DFT (PBE) predicts that orthorhombic HfVMn in Imma, no. 74 (+1% uniaxial strain along [001]) has a volume of 15.2 Å³ per atom.
DFT (PBEsol) predicts that β-molybdenum disilicide in P6222, no. 180 (+3% biaxial strain in the (0001) plane) has an energy relative to the unstrained cell of 30.24 meV/atom and a mean in-plane stress, positive in tension of 11.33 GPa.
Experimentally, Au (Fm-3m) has a volume of 16.88 Å³/atom (293 K, diffraction). r2SCAN meta-GGA gives gold a volume of 17.5 Å³ per atom.
DFT (PBE) gives rhombohedral ordered Ge1.5Si1.5N4 in R3, no. 146 (+1% biaxial strain in the (0001) plane) a strain normal to the (0001) plane of -0.454 %.
DFT (PBE) predicts that tetragonal RbKMnF4 in I4mm, no. 107 (-1.5% biaxial strain in the (100) plane) has a mean electron effective mass of 0.52 electron masses.
r2SCAN meta-GGA gives triclinic Zr7P4O8 in P-1, no. 2 a hole mass (harmonic mean over directions) of 1.152 m_e.
When GaP (F-43m) is measured, the band gap is 2.3 eV (p-type). DFT (PBE) gives gallium phosphide a calculated band gap of 1.58 eV.
DFT (PBE) gives monoclinic PbCdS2 in Cm, no. 8 (-2.25% uniaxial strain along [001]) a volume of 23.6 Å³ per atom.
MACE-MPA-0 (machine-learned potential) predicts that tetragonal ordered Zr0.2Ti0.8N in I4/m, no. 87 (-4.5% uniaxial strain along [100]) has a volume of 9.9 Å³ per atom.
As measured, Mo0.5W0.5S2 (alloy, P63/mmc) has a band gap of 1.4 eV (photoluminescence at ambient conditions). GFN1-xTB (tight binding) predicts that hexagonal ordered Mo0.5W0.5S2 in P-6m2, no. 187 (remark: doubtful: it relaxed to a cell whose proportions differ from the given one's by over 8%) has a calculated band gap of 0.93 eV.
As measured, PtSi (Pnma) has a formation enthalpy of -120 kJ/mol (298.15 K). DFT (PBEsol) predicts that orthorhombic platinum silicide in Pnma, no. 62 has a formation energy of -0.74 eV per atom.
DFT (PBEsol) gives cubic ordered Cd0.75Hg0.25Te in P-43m, no. 215 a lattice constant a of 6.501 Å, a density of 6.334 g/cm³, a mean distance to the nearest neighbour of 2.814 Å, a shortest distance from Hg to its first shell of neighbours of 2.825 Å and a longest distance from Hg to its first shell of neighbours of 2.825 Å.